Computed values

zinc(II) oxide, -0.5% uniaxial strain along [1-100] / DFT-HSE06 / computed minimum direct band gap 2.351 eV [measured: unstrained ZnO (P63mc): band gap 3.4 eV]
CuKTe (space group Cmcm, No. 63) / DFT-r2SCAN / static dielectric constant ε0 6
Al5Ga2As5P2 (space group R3m, No. 160) / DFT-HSE06 / computed VBM–CBM gap 2.1 eV
LaAg2InO4 (space group P-3m1) / PET-OMAD-S+D3(BJ) (machine-learned potential) / average volume per atom 16 A^3/atom
NiCu2Al3 (space group Cmmm) / DFT-PBEsol / lowest q = 0 optical phonon frequency ν_opt (minus sign if imaginary) 61.73 cm⁻¹ / λe-ph 0.270 / conduction-electron mean free path at room temperature 22.06 nm
SrLaF5 (space group C2/c) / SevenNet-l3i5 (machine-learned potential) / highest zone-center phonon frequency of the computed cell 408.1 cm⁻¹
AgSnGaF6 (space group P312), -1% biaxial strain in the (11-20) plane / SevenNet-0 (machine-learned potential) / energy difference ΔE with respect to the unstrained lattice 0.004 meV per atom / mean in-plane normal stress in the tension-positive convention -0.038 GPa
Mg2SeTe (space group P3m1, No. 156), +2.25% shear strain between [0001] and [1-100] / PBE0 / computed VBM–CBM gap 3.3 eV
Hf2PdAl3 (space group R-3m) / MACE-MPA-0 (machine-learned potential) (remark: without LO-TO splitting) / top zone-centre optical mode 406 cm⁻¹
Mg2GeSe4 (space group Fd-3m, No. 227), at 1.5 GPa / DFT-HSE06 / average volume per atom 22 A^3/atom
Ga5P2Sb3 (space group I-4m2, No. 119) / PET-MAD-S 1.6 (machine-learned potential) / elastic modulus C44 47.65 GPa / Poisson's ratio νH in the Hill approximation 0.241 / hardness (Vickers, empirical estimate) 5.524 GPa / vL (polycrystal) 4.579 km s⁻¹ / vt (polycrystal) 2.675 km s⁻¹ / Debye temperature from elastic wave velocities 301.3 K
Al2RuTi (space group P4/mmm, No. 123) / DFT (LDA) / computed VBM–CBM gap 0.0 eV